First-principles data

GW (G₀W₀@PBE) run on ZnTe (F-43m) finished: computed VBM–CBM gap = 1.7 eV [measured: band gap = 2.28 eV (cubic, 300 K, direct)]
DFT (PBE) run on NaBiF2Br2 (P4mm) (remark: without LO-TO splitting) finished: highest phonon wavenumber at q = 0 (without LO–TO splitting) = 282 1/cm
DFT (PBE) run on ordered Ba0.5Ca0.5ZrO3 (Amm2) finished: lowest optical-branch frequency at the BZ center (negative for an imaginary mode) = -89.30 1/cm, ε∞ (isotropic average) = 4.626
HSE06@PBE run on YGaAl2N4 (C2/m), uniaxial strain ∥ [100]: +0.5% finished: computed Eg^dir = 3.156 eV
mBJ run on ZrO2 (Pca21), +2% biaxial strain in the (100) plane (remark: doubtful) finished: me* = 1.93 m0
CHGNet 0.3.0 (machine-learned potential) run on Sr3HfMn2O9 (P4/mmm) (remark: not the ground state) finished: lowest optical-branch frequency at the BZ center (negative for an imaginary mode) = -126.7 1/cm
rev-vdW-DF2 run on 1T-PtS2 (P-3m1), on the lattice of PtSe2 (remark: without LO-TO splitting) finished: highest phonon wavenumber at q = 0 (without LO–TO splitting) = 299 1/cm [measured: PtS2 (P-3m1): highest zone-centre phonon = 343 cm⁻¹ (film, Raman)]
SCAN run on MgBe2As2 (P-3m1) finished: cell volume per atom = 16 Å^3/atom
DFT (LDA) run on AlTiGeN (P-6m2), under 6 GPa pressure finished: computed VBM–CBM gap = 0.0 eV
HSE06@PBE run on AgBiSeTe (R3m), -1.2% equibiaxial strain in (11-20) finished: computed VBM–CBM gap = 1.2 eV
DFT (PBE) run on ordered Ba0.5Sr0.5Hf0.5Ti0.5O3 (F-43m) finished: lowest optical-branch frequency at the BZ center (negative for an imaginary mode) = -67.92 1/cm
PBE0@PBE run on HTaO3 (R3c) finished: computed VBM–CBM gap = 4.9 eV [measured: HTaO3 (phase not stated): optical gap = 4.7 eV (powder, described as N-doped, UV-vis diffuse reflectance)]